First-principles data

Calculations on RuZr2 (I4/mmm, No. 139) with SCAN yield a V/N of 19 Å³ per atom.
Calculations on Ga2SSe2 (Cm, No. 8) with r2SCAN yield a V/N of 24 Å³ per atom.
Calculations on HgCa2O2Cl2 (C2/m, No. 12) with r2SCAN-L yield a V/N of 21 Å³ per atom.
With r2SCAN, we obtain for Zn3Cd3SeTe5 (P3m1, No. 156) (ε_[0001] = +3%, uniaxial) a V/N of 31 Å³ per atom.
Calculations on purple plague (AuAl2) (biaxially strained by -0.5% in the (111) plane) with HSE06 yield a V/N of 18 Å³ per atom. When unstrained AuAl2 (Fm-3m) is measured, the volume is 18.00 Å³/atom (diffraction).
Calculations on Cd3BeSe4 (P-43m, No. 215) with Hartree-Fock+SOC yield a V/N of 27 Å³ per atom.
With r2SCAN+rVV10, we obtain for AlCu2Ta (Cmmm, No. 65) a V/N of 14 Å³ per atom.
With HSE06, we obtain for AgSbS (C2/m, No. 12) (at 6 gigapascals) a V/N of 21 Å³ per atom.
Calculations on Mn6MgSe5Te2 (R3m, No. 160) with PBEsol (remark: not the ground state) yield a V/N of 26 Å³ per atom.
With r2SCAN, we obtain for PdNb5 (Cmmm, No. 65) (biaxially strained by -1% in the (010) plane) a V/N of 17 Å³ per atom.
Calculations on VTiZrN3 (P312, No. 149) with r2SCAN yield a V/N of 11 Å³ per atom.
Calculations on Ga3SbS3 (Cm, No. 8) with HSE06 yield a V/N of 25 Å³ per atom.